crystal & symmetry & system & theory & remark & highest-frequency Γ mode without LO–TO splitting [cm^-1] & experimental value \\
\hline
hexagonal lithium phosphide & P6$_{3}$/mmc & +2% biaxial strain in the (0001) plane, other dimensions held & PBEsol & without LO-TO splitting & 490 & - \\
hcp Ru & P63/mmc & - & PBEsol & without LO-TO splitting & 266 & - \\
B2 AgMg & Pm$\bar{3}$m & +1.5% biaxial strain in the (001) plane & LDA & doubtful: the k-mesh, or the interpolation on it, may be too coarse; without LO-TO splitting & 221 & - \\
zincblende gallium(III) arsenide & F$\bar{4}$3m & -1.5% uniaxial strain along [001] & PBEsol & without LO-TO splitting & 270 & unstrained GaAs (F-43m): highest zone-centre phonon = 269 cm⁻¹ (far-infrared ellipsometry) \\
ClO$_{3}$Rb & R3m & - & PBEsol & without LO-TO splitting & 924 & - \\
Pb$_{2}$SSe & P3m1 & - & PBEsol & without LO-TO splitting & 158 & - \\
rocksalt cesium hydride & Fm$\bar{3}$m & - & PET-OMAD-S (machine-learned potential) & without LO-TO splitting & 388 & - \\
LiZnP & F-43m & - & PBEsol & without LO-TO splitting & 385 & highest zone-centre phonon = 363 cm⁻¹ (Raman scattering) \\